Q: What does GGA-PBE give for Si4GeSn3 (P2) (-2% biaxial strain in the (001) plane)?
A: The volume is 25.6 Å³/atom.

Q: What does RPBE give for rock salt zinc oxide (Fm3̄m) (under biaxial strain of +1.6% in the (001) plane)?
A: The me* is 0.20 m0.
Experiment gives unstrained ZnO (P63mc) an electron mass of 0.3 m_e.

Q: What does SevenNet-0 (machine-learned potential) give for Ta₂NbC₃ (P3̄m1)?
A: The volume is 11.3 Å³/atom.

Q: What does HSE03 give for a 2D form of ordered Sn₀.₅Ge₀.₅Sb₂Te₄ (+1% uniaxial strain along the shortest lattice vector)?
A: The computed energy gap is 0.69 eV.

Q: What does r2SCAN meta-GGA give for ordered Hf₀.₅Ti₀.₅S₂ (I4̄m2) (under biaxial strain of +1% in the (100) plane) (remark: doubtful: the gap is so narrow that the bands may be crossed or inverted)?
A: The computed energy gap is 0.10 eV.

Q: What does GGA-PBE give for α-cristobalite silica?
A: The volume is 15.3 Å³/atom.
Experiment gives it a volume of 14.27 Å³/atom (296 K, diffraction).

Task: estimate the GW (G0W0@PBE) result for GaAlO₃ (R3c).
Answer: computed energy gap 5.73 eV
Experiment gives GaAlO3 (alloy, R-3c) a band gap of 6.45 eV (film, XPS energy-loss onset).

Q: What does GGA-PBEsol give for AgPbN (P6₃mc)?
A: The formation energy is 0.61 eV/atom.

Task: estimate the PET-MAD-S 1.6+D3(BJ) (machine-learned potential) result for Ga5P2As3 (Cm) (+4.5% uniaxial strain along [100]).
Answer: volume 22.0 Å³/atom

Q: What does Stillinger-Weber (force field) give for Hg3ZnSe4 (P3m1) (remark: without LO-TO splitting)?
A: The highest Γ-point phonon frequency is 311 1/cm.

Task: estimate the PBE+D3(BJ) result for MoSeTe (P6₃mc).
Answer: computed energy gap 0.55 eV

Task: estimate the GGA-PBE result for Mn₂CoNiSb₂ (R3m) (under biaxial strain of -1.6% in the (112̄0) plane).
Answer: a 4.100 Å, c-axis length 20.03 Å, density 7.932 g cm⁻³, nearest-neighbor distance averaged over all atoms 2.492 Å, minimum first-shell coordination distance d_min of Ni 2.508 Å and maximum first-shell Ni–neighbour separation r_max 2.543 Å

Q: What does r2SCAN meta-GGA give for YCd₃ (Fm3̄m) (at 1 GPa) (remark: without LO-TO splitting)?
A: The highest Γ-point phonon frequency is 162 1/cm.

Task: estimate the r2SCAN meta-GGA result for In₆PAs₅ (Pm) (shear strain of +1.5% between the [001] and [100] directions).
Answer: nearest-neighbor distance averaged over all atoms 2.616 Å, minimum first-shell coordination distance d_min of As 2.634 Å and maximum first-shell As–neighbour separation r_max 2.661 Å

Task: estimate the PET-MAD-S 1.6 (machine-learned potential) result for ZrWSi₄ (C2/m).
Answer: B0 142 GPa

Task: estimate the GGA-PBEsol result for TiSiN₂O (Cc) (under biaxial strain of -1.2% in the (001) plane).
Answer: minimum optical phonon frequency ω_min at the Γ point (imaginary modes negative) 137.6 1/cm

Task: estimate the CHGNet 0.3.0 (machine-learned potential) result for tungsten.
Answer: volume 16.2 Å³/atom
When it is measured, the volume is 15.85 Å³/atom (298 K, diffraction).

Task: estimate the r2SCAN+D3(BJ)-ATM result for InGaS2 (P-6m2) (at 1 GPa).
Answer: volume 23.4 Å³/atom

Task: estimate the LAK result for ZrMoPd₆ (Pmm2).
Answer: electronic DOS in a window of about ±0.2 eV centered on the Fermi energy 0.628 states/eV per atom

Task: estimate the HSE06 hybrid DFT result for Hf3SnO8 (P-4m2).
Answer: computed direct band gap 4.261 eV

Q: What does GGA-PBE give for SmCo₂ZnGa (P4/nmm)?
A: The volume is 16.5 Å³/atom.

Q: What does GGA-PBEsol give for Ag6AsPO8 (P23) (at 12 GPa) (remark: doubtful)?
A: The electronic DOS in a window of about ±0.4 eV centered on the Fermi energy is 0.077 states/eV per atom.

Q: What does GGA-PBE give for MgZn₂O₃ (Cmc2₁) (uniaxially strained by +1.6% along [010], zero transverse strain)?
A: The computed direct band gap is 1.311 eV.
Experimentally, MgZn2O3 (alloy, P63mc) has a band gap of 3.99 eV (film, optical transmission).

Task: estimate the DFT-LDA result for Ti2S3Se (P3m1).
Answer: electronic DOS in a window of about ±0.2 eV centered on the Fermi energy 0.257 states/eV per atom, GH 35.74 GPa, aggregate Young's modulus Y (VRH) 86.55 GPa, C11 153.6 GPa, C12 32.99 GPa and C13 16.67 GPa

Q: What does DFT-LDA give for MoSTe (Cm) (ε_[001] = +4.5%, uniaxial)?
A: The elastic strain energy is 17.41 meV/atom and the uniaxial stress σ (positive in tension) is 5.706 GPa.

Q: What does GGA-PBEsol give for HgB₂TiO₆ (R3̄) (under biaxial strain of -1.5% in the (0001) plane)?
A: The computed energy gap is 2.21 eV.

Q: What does GGA-PBEsol give for Ni₄In₇Sb (R3m) (under biaxial strain of +2.4% in the (0001) plane)?
A: The electronic DOS in a window of about ±0.4 eV centered on the Fermi energy is 0.480 states/eV per atom.

Task: estimate the r2SCAN meta-GGA result for ordered Hf₀.₅Ti₀.₅N (P4/mmm).
Answer: volume 10.6 Å³/atom

Task: estimate the DFT-LDA result for rock-salt CsF (Fm-3m) (remark: without LO-TO splitting).
Answer: highest Γ-point phonon frequency 136 1/cm
When CsF (Fm-3m) is measured, the highest zone-centre phonon is 127 cm⁻¹ (film, far-infrared transmission).

Q: What does r2SCAN meta-GGA give for a 2D form of SnSSe (remark: doubtful)?
A: The ionization potential (IP) is 6.16 eV.

Task: estimate the PET-OMat-S (machine-learned potential) result for MnGa₂PbO₆ (P6̄m2).
Answer: C11 88.70 GPa, C12 272.3 GPa, C13 78.42 GPa, C33 202.4 GPa and C44 42.79 GPa

Q: What does SevenNet-l3i5 (machine-learned potential) give for Mg₁₀ZnAs (Amm2) (remark: doubtful: it relaxed to a cell whose proportions differ from the given one's by over 8%; without LO-TO splitting)?
A: The highest Γ-point phonon frequency is 240 1/cm.